First-principles data

| formula | space group | system | method | result | experiment |
|---|---|---|---|---|---|
| tetragonal Ca$_{3}$Hg$_{2}$ | No. 127 | - | PBE | a-axis length 8.546 Å; cell length c 4.231 Å; crystal density 5.604 g/cm^3; average nearest-neighbor distance 3.251 Å; minimum first-shell coordination distance d$_{min}$ of Hg 3.239 Å; distance from Hg to its farthest first-shell neighbor 3.394 Å | a = 8.476, c = 4.197 Å (U3Si2 type) |
| trigonal In$_{3}$Ga$_{3}$Al$_{2}$As$_{8}$ | No. 156 | biaxial ε$_{∥}$ = -1.2%, (0001) plane | PBE | a-axis length 4.119 Å; cell length c 27.67 Å; crystal density 4.930 g/cm^3; average nearest-neighbor distance 2.525 Å; minimum first-shell coordination distance d$_{min}$ of Ga 2.500 Å; distance from Ga to its farthest first-shell neighbor 2.520 Å | - |
| rhombohedral ZrAgTeSe | No. 160 | - | PBEsol | a-axis length 3.776 Å; cell length c 22.16 Å; crystal density 7.387 g/cm^3; average nearest-neighbor distance 2.798 Å; minimum first-shell coordination distance d$_{min}$ of Te 2.903 Å; distance from Te to its farthest first-shell neighbor 2.971 Å | - |
| orthorhombic SnGe$_{2}$O$_{6}$ | No. 21 | - | PBEsol | a-axis length 5.493 Å; cell parameter along the b axis 9.797 Å; cell length c 6.124 Å; crystal density 3.627 g/cm^3; average nearest-neighbor distance 1.760 Å | - |
| Dy3Co2Ge3 | Cmcm | - | PBE | a-axis length 4.169 Å; cell parameter along the b axis 10.45 Å; cell length c 14.01 Å | - |
| trigonal Ga$_{6}$P$_{2}$NAs$_{3}$ | No. 157 | - | PBE | a-axis length 6.670 Å; cell length c 6.342 Å; crystal density 4.886 g/cm^3; average nearest-neighbor distance 2.243 Å | - |
| monoclinic KVAl$_{10}$O$_{17}$ | No. 8 | - | PBE+U | a-axis length 9.876 Å; cell parameter along the b axis 5.687 Å; cell length c 12.00 Å; β (conventional cell) 105.6 ° | - |
| Al6P5As | P-4m2 | at 4 GPa | PBEsol | a-axis length 3.838 Å; cell length c 16.27 Å; crystal density 2.714 g/cm^3; average nearest-neighbor distance 2.345 Å; minimum first-shell coordination distance d$_{min}$ of P 2.340 Å; distance from P to its farthest first-shell neighbor 2.341 Å | - |
| cubic lead metasilicate (PbSiO$_{3}$) | No. 221 | biaxial ε$_{∥}$ = -1.6%, (111) plane | PBE | a-axis length 3.713 Å; crystal density 9.189 g/cm^3; average nearest-neighbor distance 2.007 Å; minimum first-shell coordination distance d$_{min}$ of Pb 2.607 Å; distance from Pb to its farthest first-shell neighbor 2.644 Å; out-of-plane strain ε$_{⊥}$ for the (111) orientation 0.488 % | unstrained PbSiO3 (P2/c): density = 6.49 g/cm³ (crystalline) |
| rhombohedral Li$_{7}$NbO$_{6}$ | No. 146 | biaxial ε$_{∥}$ = +1%, (0001) plane | PBEsol | a-axis length 5.576 Å; cell length c 14.43 Å; crystal density 3.045 g/cm^3; average nearest-neighbor distance 1.932 Å; minimum first-shell coordination distance d$_{min}$ of Nb 1.982 Å; distance from Nb to its farthest first-shell neighbor 2.035 Å | - |
| orthorhombic SnGeSi$_{4}$ | No. 44 | - | PBEsol | a-axis length 3.992 Å; cell parameter along the b axis 3.998 Å; cell length c 16.98 Å; crystal density 3.721 g/cm^3; average nearest-neighbor distance 2.421 Å; minimum first-shell coordination distance d$_{min}$ of Ge 2.413 Å | - |
| trigonal cesium antimony chloride | No. 150 | under an applied pressure of 6 GPa | PBEsol | a-axis length 6.931 Å; cell length c 8.673 Å; crystal density 4.424 g/cm^3; average nearest-neighbor distance 2.724 Å; minimum first-shell coordination distance d$_{min}$ of Cl 2.473 Å; distance from Cl to its farthest first-shell neighbor 2.651 Å | Cs3Sb2Cl9 (P321) at ambient pressure: a = 7.633, c = 9.345 Å (diffraction) |